| Crystal | Symmetry | Case | Method | Result | experimental value |
|---|---|---|---|---|---|
| CrAs₂ | #58 | moments alternating up-down-up-down | r2SCAN | magnetic moment 0.00 μB/atom | - |
| Al₂Te₃ | #109 | - | r2SCAN | median energy of the optical transitions 5.124 eV | - |
| YZnIn | P-62m | - | r2SCAN | formation energy -0.51 eV/atom | - |
| C₉H₁₁NO₃ | #1 | - | rVV10 | longest distance from N to its first shell of neighbours 1.029 Å | - |
| C₄Br₄S₃ | #2 | +1.5% biaxial strain parallel to (010), zero out-of-plane strain | r²SCAN+D3(BJ)-ATM | calculated smallest direct gap 1.654 eV | - |
| La₄CoBiSb | #38 | +1.5% [100] uniaxial strain | MACE-MPA-0 (machine-learned potential) | volume 30.1 Å³/atom | - |
| SrAuAs | #187 | +2.4% biaxial strain parallel to (0001), zero out-of-plane strain | v2-sregTM | density of states within about 0.2 eV of the Fermi level 0.045 states/eV per atom | - |
| Mg₂HgZnS₄ | #121 | - | PBEsol | elastic constant C13 54.73 GPa; elastic constant C33 76.03 GPa; elastic constant C44 28.85 GPa; Poisson's ratio (Hill average) 0.354; longitudinal speed of sound in a polycrystal 4.686 km/s; transverse speed of sound in a polycrystal 2.230 km/s | - |
| Ba₂CaTaO₆ | #12 | biaxially strained by -0.5% in the (001) plane | MS1 | density of states within about 0.2 eV of the Fermi level 0.937 states/eV per atom; energy relative to the unstrained cell 0.484 meV/atom; mean in-plane stress, positive in tension -0.827 GPa | - |
| FeCoPtNi | Pmmm | +1% biaxial strain in the (001) plane | LDA | magnetic moment 1.37 μB/atom | unstrained Fe0.25Co0.25Ni0.25Pt0.25 (alloy, Fm-3m): saturation moment per atom = 1.464 μB (magnetization isotherm at 50 K) |
| C6H6Cl2N2O | P-1 | - | rVV10 | calculated band gap 2.67 eV | - |
| C₅H₅ClIN | #11 | - | rVV10 | calculated band gap 1.98 eV | - |